Simulation summary

Task: estimate the DFT (LDA) result for TaRu3 (P63/mmc, no. 194).
Answer: volume 14 Å³/atom

Q: What does SG4 give for Hf2W3VC6 (P3m1)?
A: The volume is 11 Å³/atom.

Q: What does EAM (force field) give for Ta2CoAl3 (R-3m, no. 166) (+0.5% uniaxial strain along [11-20]) (remark: doubtful: it relaxed to a cell whose proportions differ from the given one's by over 8%; without LO-TO splitting)?
A: The highest zone-center phonon is 451 cm-1.

Task: estimate the hybrid DFT (HSE06) result for Rh2Zn4GeSi (P-6m2).
Answer: volume 15 Å³/atom

Task: estimate the DFT (r2SCAN) result for ordered MgTe0.5S0.5 (Pm, no. 6).
Answer: formation energy -1.3 eV/atom

Task: estimate the GFN1-xTB (tight binding) result for GeC (P-6m2, no. 187).
Answer: lowest optical phonon at the zone centre (negative if imaginary) 93.71 cm⁻¹

Q: What does DFT (PBEsol) give for Mg2HgZnS4 (P3m1) (at 1 GPa) (remark: doubtful)?
A: The mean electronic relative permittivity is 5.704 and the long-wavelength refractive index (mean over directions) is 2.388.

Task: estimate the rigid-ion Morse (force field) result for ZnGeO3 ilmenite (-2.4% biaxial strain in the (0001) plane).
Answer: volume 9 Å³/atom

Task: estimate the M06-SX result for TiVMoCo (F-43m, no. 216).
Answer: calculated band gap 0.0 eV

Task: estimate the vdW-DF2 result for KNaSn2Bi2 (P4mm).
Answer: lowest optical phonon at the zone centre (negative if imaginary) 25.08 cm⁻¹

Task: estimate the DFT (r2SCAN) result for TiNiIn5 (P4/mmm, no. 123).
Answer: lowest optical phonon at the zone centre (negative if imaginary) 74.12 cm⁻¹

In the lab, Si2N2O (Cmc21) shows a = 8.871, b = 5.491, c = 4.85 Å (diffraction, on the paper's own axes) and a density of 2.84 g/cm³ (sinoite).
Q: What does DFT (r2SCAN) give for sinoite (Si2N2O)?
A: The lattice constant a is 8.888 Å, the lattice constant b is 5.501 Å, the lattice constant c is 4.856 Å, the density is 2.803 g/cm³, the mean distance to the nearest neighbour is 1.663 Å and the shortest distance from O to its first shell of neighbours is 1.625 Å.

Q: What does DFT (r2SCAN) give for Sr4As2ClBr (P2/m, no. 10) (+2% biaxial strain in the (100) plane, other dimensions held)?
A: The calculated band gap is 1.8 eV.

Task: estimate the PET-OMat-S (machine-learned potential) result for PdNiB2 (Pmn21, no. 31).
Answer: lowest optical phonon at the zone centre (negative if imaginary) 113.0 cm⁻¹

Task: estimate the DFT (PBEsol) result for InAl2P3 (I-4m2, no. 119) (at 8 GPa) (remark: without LO-TO splitting).
Answer: highest zone-center phonon 476 cm-1

Experiment gives AgInS2 (I-42d) a volume of 24.16 Å³/atom (diffraction).
Q: What does DFT (LDA) give for chalcopyrite AgInS2 (I-42d, no. 122)?
A: The volume is 23 Å³/atom.